BaCoF4 [Cmc21], +0.5% biaxial strain in the (001) plane; PBEsol; mean atomic volume: 14.6 Å³ per atom; vs observed: unstrained BaCoF4 (Cmc21): volume = 15.02 Å³/atom (diffraction)
trigonal In2PdSi2 [P-3m1]; PET-OMAD-S (machine-learned potential); mean atomic volume: 20.1 Å³ per atom